DFT results

Formula, Space group, Case, Functional, Remark, Result, measured
GeSn2N4, "P2_1/m, monoclinic", -1% uniaxial strain along [001], DFT (PBEsol), -, average volume per atom 15 Å³ per atom, -
ordered ZnS0.5Se0.5, "Cm, monoclinic", -, DFT-LDA, -, hole conductivity effective mass (directional harmonic mean) 0.324 mₑ, -
PbCsI2Br, "Pmmm, orthorhombic", started as P21/m, revPBE+D3(BJ), -, energy relative to the Pmmm phase -0.01 meV atom⁻¹, -
tetragonal PTO, "P4mm, tetragonal", +2.4% biaxial strain in the (001) plane, DFT (PBEsol), -, average volume per atom 13 Å³ per atom, "unstrained PbTiO3 (P4mm): volume 12.66 Å³/atom (90 K, diffraction)"
Cu7MnAs4, "Amm2, orthorhombic", -, SevenNet-l3i5 (machine-learned potential), -, ΔE_f 0.0 eV atom⁻¹, -
LiAg2Ga, Fm-3m, -, rSCAN, -, ΔE_f -0.2 eV atom⁻¹, -
Hg6S3Te2Se, "P31m, trigonal", -, PET-OMAD-S (machine-learned potential), -, ΔE_f -0.1 eV atom⁻¹, -
ordered Ge0.25Si0.75, "P3m1, trigonal", "+2% biaxial strain in the (10-10) plane, other dimensions held", GFN1-xTB (tight binding), -, strain energy per atom 10.07 meV atom⁻¹; avg. in-plane stress (+ = tension) 3.360 GPa, -
Cu3Au-type Pt3V, -, -, DFT (PBE), -, net magnetic moment μ 0.3 Bohr magnetons per atom, "saturation moment per atom 0.0253 μB (Cu3Au type, atomically ordered)"
HfVO4, Pmc21, -0.5% uniaxial strain along [001], DFT-LDA, -, average volume per atom 17 Å³ per atom, -
MnFeNi2, Pmmm, -, DFT (PBEsol), not the ground state, longest Fe bond length in the first coordination shell 2.480 angstrom, -
SnAu3Sb, "P2/m, monoclinic", -, DFT-LDA, -, average volume per atom 22 Å³ per atom, -